formula; space group; system; experiment; functional; remark; average volume per atom [Å^3/atom]
MnFe14Co; Cmmm, #65; +0.5% uniaxial strain along [100]; -; PET-OMat-S (machine-learned potential); -; 11.4
LiAg2Cl3; Fmmm, #69; -; -; MACE-MPA-0+D3(BJ) (machine-learned potential); -; 19.9
WPtNi2Al4; R3m, #160; +1.5% uniaxial strain along [11-20]; -; DFT (PBEsol); -; 13.3
C3H10Cl2N2O4; P-1, #2; -; volume = 9.76 Å³/atom (100 K, diffraction); rVV10; -; 9.6
RuPd3Ir2Si3; Cm, #8; -; -; DFT (r2SCAN); -; 14.1
silver indium disulfide (AgInS2); Pmn21, #31; -; AgInS2 (R-3m): volume = 19.76 Å³/atom (diffraction); DFT (r2SCAN); -; 24.9
HgSbAs; C2/m, #12; -; -; r2SCAN+D3(BJ); -; 27.0
distrontium copper trioxide (Sr2CuO3); Immm, #71; +1.5% biaxial strain in the (100) plane; unstrained Sr2CuO3 (Immm): volume = 14.54 Å³/atom (diffraction); DFT (PBEsol); -; 14.6
MgPb3Se4; P-43m, #215; -; -; DFT-LDA; -; 35.3
Sc6AsN5; P31m; +0.5% biaxial strain in the (0001) plane; -; DFT (r2SCAN); -; 15.8
Sc2Mn2Ga2C; C2/m, #12; -1.6% biaxial strain in the (001) plane; -; DFT (PBEsol); -; 13.9
Sn3Mg2Se2Te3; Immm, #71; -; -; hybrid DFT (HSE06); -; 27.9
Nb9AsO25; P4/n, #85; -; -; r2SCAN+rVV10; -; 13.4
Hg2SnS2Te; I4/mmm; -; -; PET-MAD-S 1.6 (machine-learned potential); -; 25.3
RuAl2; Cmcm, #63; -; -; DFT (r2SCAN); -; 13.7
SrCaMoO5; P1, #1; -; -; DFT (r2SCAN); -; 16.2
Zn2Sb2O7; C2/m, #12; -; -; DFT (PBEsol); -; 14.4
Ti4Ni2Si3Ge; Amm2; -; -; HSEsol; -; 13.6
Ca4Se3; R-3m, #166; +1.5% biaxial strain in the (11-20) plane; -; PET-OMAD-S (machine-learned potential); -; 28.7
ordered RuSi0.5Ge0.5; P21, #4; -; -; DFT (PBEsol); -; 13.5
K2HfTaO6; P4/mmm, #123; -; -; DFT-LDA; -; 13.0
SrPbZn2O2S2; P3m1, #156; -; -; r2SCAN+rVV10; -; 19.1
Ta2MoSe4Te2; P3m1; +3% biaxial strain in the (0001) plane; -; r2SCAN+rVV10; -; 25.3
FeAg3; Pm-3m, #221; -; -; DFT (r2SCAN); not the ground state; 16.4